{"formula": "Hg3S2I2", "sg": "Imma, orthorhombic", "xc": "r2SCAN+rVV10 shifted to the HSE06 gap", "real part of the refractive index for E ∥ a at 589 nm": 2.67, "refractive index for 589 nm light polarised parallel to the b-axis": 2.64, "n (E ∥ c, λ = 589 nm)": 2.63}
{"formula": "BaAgZnF7", "sg": "P21/c, monoclinic", "xc": "r2SCAN shifted to the HSE06 gap", "refractive index at 589 nm in a direction 26° from the a axis": 1.86, "refractive index for 589 nm light polarised parallel to the b-axis": 1.89, "n(589 nm) at 29° from c": 1.94}
{"formula": "CaBr2·2H2O", "sg": "C2/m, monoclinic", "xc": "r2SCAN+rVV10 shifted to the HSE06 gap", "refractive index for 589 nm light polarised parallel to the b-axis": 1.63, "n(589 nm) at 41° from c": 1.64, "refractive index at 589 nm in a direction 49° from the a axis": 1.72}
{"formula": "Y2O3", "sg": "Pbca, orthorhombic", "xc": "r2SCAN shifted to the HSE06 gap", "real part of the refractive index for E ∥ a at 589 nm": 1.97, "refractive index for 589 nm light polarised parallel to the b-axis": 1.95, "n (E ∥ c, λ = 589 nm)": 1.95, "expt.": "Y2O3 (Ia-3): refractive index = 1.92 (average index), refractive index = 1.92 (at 589 nm)"}
{"formula": "Ag4BrClF2", "sg": "Pmmn, orthorhombic", "xc": "r2SCAN shifted to the HSE06 gap", "real part of the refractive index for E ∥ a at 589 nm": 2.13, "refractive index for 589 nm light polarised parallel to the b-axis": 2.05, "n (E ∥ c, λ = 589 nm)": 2.17}
{"formula": "KAgPS3", "sg": "C2/m, monoclinic", "xc": "r2SCAN+rVV10 shifted to the HSE06 gap", "refractive index at 589 nm in a direction 29° from the a axis": 2.33, "n(589 nm) at 56° from c": 2.38, "refractive index for 589 nm light polarised parallel to the b-axis": 2.44}
{"formula": "Na3In3SnS8", "sg": "R-3m", "xc": "r2SCAN shifted to the HSE06 gap", "ordinary index no at 589 nm (E ⊥ c)": 2.50, "n (E ∥ c, λ = 589 nm)": 2.35}
{"formula": "Mg3Sn2O7", "sg": "Cmc21, orthorhombic", "xc": "r2SCAN shifted to the HSE06 gap", "real part of the refractive index for E ∥ a at 589 nm": 1.88, "refractive index for 589 nm light polarised parallel to the b-axis": 1.88, "n (E ∥ c, λ = 589 nm)": 1.87}
{"formula": "BaMo(AsO4)2", "sg": "P-3, trigonal", "xc": "r2SCAN+U shifted to the HSE06 gap", "ordinary index no at 589 nm (E ⊥ c)": 1.99, "n (E ∥ c, λ = 589 nm)": 1.98}
{"formula": "Ca2TiSnSi2O10", "sg": "P-1, triclinic", "xc": "r2SCAN shifted to the HSE06 gap", "n(589 nm) at 36° from the b axis": 1.81, "refractive index at 589 nm in a direction 15° from the a axis": 1.84, "n(589 nm) at 28° from c": 1.91}
{"formula": "Li2SnI6", "sg": "P-31m, trigonal", "xc": "r2SCAN shifted to the HSE06 gap + spin-orbit coupling", "ordinary index no at 589 nm (E ⊥ c)": 2.49, "n (E ∥ c, λ = 589 nm)": 2.34}
{"formula": "K3LaNp2Te6", "sg": "C2/m, monoclinic", "xc": "r2SCAN+rVV10 shifted to the HSE06 gap", "index of refraction at 589 nm almost perpendicular to the ab-plane": 2.52, "refractive index at 589 nm in a direction 7° from the a axis": 3.02, "refractive index for 589 nm light polarised parallel to the b-axis": 3.36}
{"formula": "TlLa2SbO7", "sg": "Imma, orthorhombic", "xc": "r2SCAN shifted to the HSE06 gap", "real part of the refractive index for E ∥ a at 589 nm": 2.11, "refractive index for 589 nm light polarised parallel to the b-axis": 2.12, "n (E ∥ c, λ = 589 nm)": 2.11}
{"formula": "Na2RaU2O7", "sg": "I4/mmm, tetragonal", "xc": "r2SCAN+U shifted to the HSE06 gap", "ordinary index no at 589 nm (E ⊥ c)": 1.98, "n (E ∥ c, λ = 589 nm)": 2.01}
{"formula": "KAcZnS3", "sg": "P21/m, monoclinic", "xc": "r2SCAN+rVV10 shifted to the HSE06 gap", "refractive index at 589 nm in a direction 39° from the a axis": 2.06, "n(589 nm) at 49° from c": 2.20, "refractive index for 589 nm light polarised parallel to the b-axis": 2.20}
{"formula": "C8H8DyNO9", "sg": "P-1, triclinic", "xc": "r2SCAN+rVV10 shifted to the HSE06 gap", "refractive index at 589 nm in a direction 15° from the a axis": 1.53, "n(589 nm) at 53° from the b axis": 1.84, "n(589 nm) at 33° from c": 1.87}
{"formula": "BaAmO3", "sg": "C2/c, monoclinic", "xc": "r2SCAN shifted to the HSE06 gap", "n (λ = 589 nm, E nearly ⊥ bc)": 2.16, "refractive index for 589 nm light polarised parallel to the b-axis": 2.76, "n(589 nm) at 3° from c": 2.91}
{"formula": "K2LiCrBr6", "sg": "P-3m1, trigonal", "xc": "r2SCAN+U+rVV10 shifted to the HSE06 gap", "ordinary index no at 589 nm (E ⊥ c)": 1.94, "n (E ∥ c, λ = 589 nm)": 1.93}
{"formula": "W2MoTe4Se2", "sg": "P3m1, trigonal", "xc": "r2SCAN+rVV10 shifted to the HSE06 gap", "ordinary index no at 589 nm (E ⊥ c)": 4.78, "n (E ∥ c, λ = 589 nm)": 3.60}
{"formula": "C14H40N6O16", "sg": "P-1, triclinic", "xc": "r2SCAN+rVV10 shifted to the HSE06 gap", "n(589 nm) at 54° from the b axis": 1.50, "n(589 nm) at 40° from c": 1.57, "refractive index at 589 nm in a direction 14° from the a axis": 1.64}
{"formula": "PbCd2Ni6Te3O18", "sg": "P63/m, hexagonal", "xc": "r2SCAN+U shifted to the HSE06 gap", "ordinary index no at 589 nm (E ⊥ c)": 2.13, "n (E ∥ c, λ = 589 nm)": 2.14}
{"formula": "CePmCl5", "sg": "P21/m, monoclinic", "xc": "r2SCAN+U shifted to the HSE06 gap", "n(589 nm) at 29° from the b axis": 1.36, "n(589 nm) at 40° from c": 1.89, "refractive index at 589 nm in a direction 46° from the a axis": 2.14}
{"formula": "Mg2GeO4", "sg": "Pnma", "xc": "r2SCAN shifted to the HSE06 gap", "real part of the refractive index for E ∥ a at 589 nm": 1.70, "refractive index for 589 nm light polarised parallel to the b-axis": 1.71, "n (E ∥ c, λ = 589 nm)": 1.77, "expt.": "refractive index = 1.698 (olivine, at 589 nm, least principal value), refractive index = 1.765 (powder, at 589 nm, greatest principal value, grain immersion in white light)"}
{"formula": "SrCuScS3", "sg": "C2/m, monoclinic", "xc": "r2SCAN shifted to the HSE06 gap", "n(589 nm) at 38° from c": 2.75, "refractive index for 589 nm light polarised parallel to the b-axis": 2.84, "refractive index at 589 nm in a direction 25° from the a axis": 2.86}
{"formula": "FeWO3F2", "sg": "Cmcm, orthorhombic", "xc": "r2SCAN+U shifted to the HSE06 gap", "real part of the refractive index for E ∥ a at 589 nm": 2.03, "refractive index for 589 nm light polarised parallel to the b-axis": 1.95, "n (E ∥ c, λ = 589 nm)": 2.05}
{"formula": "Cs3BSe3O12", "sg": "P21/c, monoclinic", "xc": "r2SCAN shifted to the HSE06 gap", "refractive index at 589 nm in a direction 25° from the a axis": 1.63, "refractive index for 589 nm light polarised parallel to the b-axis": 1.64, "n(589 nm) at 13° from c": 1.65}
{"formula": "BaTeO3", "sg": "Pnma, orthorhombic", "xc": "r2SCAN shifted to the HSE06 gap", "real part of the refractive index for E ∥ a at 589 nm": 1.83, "refractive index for 589 nm light polarised parallel to the b-axis": 1.93, "n (E ∥ c, λ = 589 nm)": 1.96}
{"formula": "ThBr3Cl", "sg": "C2/m, monoclinic", "xc": "r2SCAN+rVV10 shifted to the HSE06 gap", "refractive index n for 589 nm light polarised normal to (001)": 2.03, "real part of the refractive index for E ∥ a at 589 nm": 2.07, "refractive index for 589 nm light polarised parallel to the b-axis": 2.08}
{"formula": "RbCoSeCl6", "sg": "P1, triclinic", "xc": "r2SCAN+U+rVV10 shifted to the HSE06 gap", "n(589 nm) at 44° from the b axis": 2.08, "refractive index at 589 nm in a direction 43° from the a axis": 2.13, "n(589 nm) at 51° from c": 3.69}
{"formula": "RbCa2NpO6", "sg": "R3", "xc": "r2SCAN shifted to the HSE06 gap", "ordinary index no at 589 nm (E ⊥ c)": 1.99, "n (E ∥ c, λ = 589 nm)": 1.97}
{"formula": "Cs3Ce2AcSe6", "sg": "C2/m, monoclinic", "xc": "r2SCAN+rVV10 shifted to the HSE06 gap", "refractive index n for 589 nm light polarised normal to (001)": 2.05, "real part of the refractive index for E ∥ a at 589 nm": 2.12, "refractive index for 589 nm light polarised parallel to the b-axis": 2.12}
{"formula": "TlCuTiSe3", "sg": "P21/m", "xc": "r2SCAN shifted to the HSE06 gap", "refractive index for 589 nm light polarised parallel to the b-axis": 3.60, "refractive index at 589 nm in a direction 14° from the a axis": 3.63, "n(589 nm) at 37° from c": 4.40}